DFT results

According to PBEsol, SiGe (space group Ama2, #40) (ε_[100] = -1.6%, uniaxial) (remark: without LO-TO splitting) has a maximum zone-center phonon frequency (no LO-TO splitting) of 477 cm^-1. In experiments on Si0.5Ge0.5 (diamond-type random alloy, Fd-3m), the highest zone-centre phonon is 490 cm⁻¹ (film, 300 K, Raman scattering).

At the PBE level, CaCdPI (space group Pmm2, #25) (under an applied pressure of 1 GPa) (remark: without LO-TO splitting) shows a maximum zone-center phonon frequency (no LO-TO splitting) of 334 cm^-1.

According to PET-OMat-S (machine-learned potential), ZrHf3Si4 (space group Pmm2, #25) (remark: without LO-TO splitting) has a maximum zone-center phonon frequency (no LO-TO splitting) of 346 cm^-1.

At the PBE level, Sc2InAlN4 (space group P2/m, #10) (remark: without LO-TO splitting) shows a maximum zone-center phonon frequency (no LO-TO splitting) of 661 cm^-1.

According to MACE-MPA-0 (machine-learned potential), CuZn5O6 (space group P3m1, #156) (remark: without LO-TO splitting) has a maximum zone-center phonon frequency (no LO-TO splitting) of 509 cm^-1.

According to rigid-ion Morse (force field), SnGeO4 (space group Cmmm) (+3% biaxial strain in the (001) plane, other dimensions held) (remark: without LO-TO splitting) has a maximum zone-center phonon frequency (no LO-TO splitting) of 834 cm^-1.

At the EAM (force field) level, Ag2CoAl (space group P4/mmm, #123) (under an applied pressure of 4 GPa) (remark: without LO-TO splitting) shows a maximum zone-center phonon frequency (no LO-TO splitting) of 301 cm^-1.

According to PBEsol, CsCl-type RuTa (remark: without LO-TO splitting) has a maximum zone-center phonon frequency (no LO-TO splitting) of 145 cm^-1.

According to PBE, Al2AsSb (space group P-4m2, #115) (-1% equibiaxial strain in (001)) (remark: without LO-TO splitting) has a maximum zone-center phonon frequency (no LO-TO splitting) of 354 cm^-1.

At the PBE level, zinc-blende InAs (space group F-43m) (remark: without LO-TO splitting) shows a maximum zone-center phonon frequency (no LO-TO splitting) of 201 cm^-1. Experimentally, it has a highest zone-centre phonon of 214.8 cm⁻¹.

According to r2SCAN, AlH2F (space group P4/mmm, #123) (remark: without LO-TO splitting) has a maximum zone-center phonon frequency (no LO-TO splitting) of 2021 cm^-1.

According to PET-OMat-S+D3(BJ) (machine-learned potential), Sc2AlN3 (space group I4/mmm) (+1.2% biaxial strain in the (110) plane) (remark: without LO-TO splitting) has a maximum zone-center phonon frequency (no LO-TO splitting) of 706 cm^-1.